Experiment gives Re (hcp, P63/mmc) a density of 21 g/cm³ (293 K). When Re (P6₃/mmc) is calculated with PBE, the lattice constant a is 2.775 Å, the lattice constant c is 8.952 Å, the density is 20.71 g/cm³, the mean distance to the nearest neighbour is 2.752 Å and the shortest distance between two atoms is 2.752 Å.

We ran r2SCAN on HfNb₂TiO₈ (Cmm2) and found that its net magnetic moment is 0.17 μB per atom.

Experiment gives ZnRh2O4 (Fd-3m) a volume of 11.12 Å³/atom (diffraction). When spinel ZnRh₂O₄ is calculated with SevenNet-l3i5 (machine-learned potential), the volume is 11.6 Å³ per atom.

When the (001) surface of FeB-type MnB (Pnma) (6.2 Å film) is calculated with PBE, the mean distance to the nearest neighbour is 1.923 Å, the distance between the film's outermost nuclei is 4.983 Å and the shortest distance between two atoms is 1.703 Å.

Measurements on Ag (Fm-3m) find a mean surface energy of 1.13 J/m² (solid-vapor interface). We ran PBE on Ag (0 0 1) (Fm-3m) (film 12.4 angstroms in thickness) and found that its surface energy is 0.82 J/m².

When Al₂CS (11-20) (R3m) (film 6.9 angstroms in thickness) is calculated with r2SCAN+D3(BJ), the ionization potential is 4.99 eV.

We ran PBEsol on a neutral aluminum-on-indium antisite in ordered In₀.₅Al₀.₅N (I-42d) (32-atom cell, μi = μi(pure element)) and found that its formation energy is -2.47 eV.

We ran r2SCAN on a neutral Mo vacancy (site 1 of 3) in TiMo3S4Se4 (Pmm2) (24-atom cell) and found that its density of states within about 0.4 eV of the Fermi level is 0.139 states/eV per atom.

When Ga₃AlN₂P₂ (P3m1) is calculated with PBEsol, the formation energy is -0.45 eV per atom.

When Hf2ZrS3Se3 (Cm) is calculated with vdW-DF-C09 (remark: doubtful), the mean electron effective mass is 0.49 electron masses.

We ran LDA on ScInO₃ (R-3) and found that its hole mass (harmonic mean over directions) is 1.812 m_e.

When ordered Hf₀.₂₅Zr₀.₇₅ (P6₃/mmc) is calculated with PW91 (remark: doubtful: it includes the strain energy of another functional's geometry), the formation energy is 0.01 eV per atom.

We ran PBE on a neutral copper-site vacancy (4-fold site) in Cu₃In₂AlO₆ (C2/m) (supercell of 36 atoms) and found that its net spin moment of the cell is 1 μB and its largest spin moment on one atom is 0.155 μB.

In experiments on CdSe (phase not stated), the ionisation energy is 6.62 eV (single crystal, (110) face, 1x1 surface). When cubic CdSe (1 1 0) (F-43m) (film 10.8 angstroms in thickness) is calculated with PBE+D4, the ionization potential is 5.66 eV.

We ran PBE on ordered Sc₀.₇₅Al₀.₂₅N (Pmmm) and found that its lattice constant a is 3.119 Å, its lattice constant b is 4.468 Å, its lattice constant c is 6.229 Å, its density is 4.168 g/cm³, its mean distance to the nearest neighbour is 2.176 Å and its mean distance from Sc to its 6 nearest neighbours is 2.230 Å.

We ran PBE+D3(BJ) on a freestanding sheet of NbW₂S₆ (Cm) (number of layers: 1) and found that its density of states within about 0.2 eV of the Fermi level is 0.365 states/eV per atom.

We ran PET-OMat-S (machine-learned potential) on a neutral silver-site vacancy in AgCrS₂ (R3m) (28-atom cell, μi = μi(pure element)) and found that its formation energy is 0.00 eV.

We ran PBEsol on Fe (1 1 1) (Fm-3m) (film 9.8 angstroms in thickness) (remark: doubtful) and found that its density of states within about 0.2 eV of the Fermi level is 1.605 states/eV per atom, its spin polarisation near the Fermi level is 14.48 % and its largest spin moment on one atom is 1.233 μB.

When oxygen-site fluorine (3-fold site) in Mg₂C₂O₃Se₃ (C2) (1/9 substitution) is calculated with HSE06@PBE, the calculated gap between filled and empty levels is 1.964 eV, the net spin moment of the cell is 1 μB and the largest spin moment on one atom is 0.267 μB.

We ran PBEsol on MgCdCr₄Se₈ (F-43m) and found that its density is 5.381 g/cm³, its mean distance to the nearest neighbour is 2.523 Å, its lattice constant a is 10.64 Å, its mean distance from Cd to its 4 nearest neighbours is 2.589 Å and its mean distance from Mg to its 4 nearest neighbours is 2.553 Å.

When hafnium-site tin in HfZrTiN₃ (P3m1) (1/4 substitution) is calculated with optB88-vdW (remark: doubtful: it includes the strain energy of another functional's geometry), the substitution energy is 7.22 eV.

When zirconium-site tin in Zr₂N (P4₂/mnm) (1/16 substitution) is calculated with MACE-MPA-0 (machine-learned potential), the substitution energy is 2.64 eV.

We ran PBEsol on a neutral tungsten-on-selenium antisite (site 3 of 3) in ordered WSe₁.₅Te₀.₅ (P3m1) (24-atom cell, μi = μi(pure element)) (remark: doubtful: it includes the strain energy of another functional's geometry) and found that its formation energy is 5.35 eV.

When Zn₃CdTe₂Se₂ (Cmm2) is calculated with PET-OMAD-S (machine-learned potential), the shear modulus (Hill average) is 21.53 GPa, the Young's modulus (Hill average) is 56.73 GPa, the highest zone-centre vibration of the computed cell is 193.7 cm⁻¹, the energy of mixing from Zn3CdTe4 and Zn3CdSe4 in the P-43m structure is 19.77 meV/atom, the Poisson's ratio (Hill average) is 0.318 and the longitudinal speed of sound in a polycrystal is 3.779 km/s.

When SnSi₅C₆ (P3m1) is calculated with HSEsol, the calculated widest gap near the Fermi level is 1.460 eV and the calculated gap between filled and empty levels is 1.460 eV.

We ran PET-OMat-S (machine-learned potential) on Si₂CGe (11-20) (P6₃mc) (film 3.4 angstroms in thickness) and found that its surface energy is 0.38 J/m².

We ran HSE06 on a neutral C-on-Si antisite (site 1 of 4) in SnSi4C5 (Cm) (30-atom cell) and found that its calculated widest gap near the Fermi level is 1.760 eV and its calculated gap between filled and empty levels is 1.760 eV.

We ran r2SCAN on LiIn (Pm-3m) and found that its lattice constant a is 3.357 Å.

We ran PW91 on Li (Im-3m) and found that its density of states within about 0.4 eV of the Fermi level is 0.477 states/eV per atom.

When selenium-site bromine in stannite-type Cu₂ZnSnSe₄ (1/16 substitution) is calculated with PBEsol, the lattice constant a is 5.708 Å, the lattice constant c is 11.33 Å, the mean distance from the doped site to its 4 nearest neighbours is 2.677 Å and the change in volume per atom is 1.482 %.

We ran PBE on CoNiSi₄ (P-1) and found that its density of states within about 0.4 eV of the Fermi level is 0.186 states/eV per atom.

When selenium-site bismuth in a sheet of ordered AlTe₀.₅Se₀.₅ (1/9 substitution) is calculated with PBE0@PBE (remark: doubtful), the electron affinity is 4.44 eV.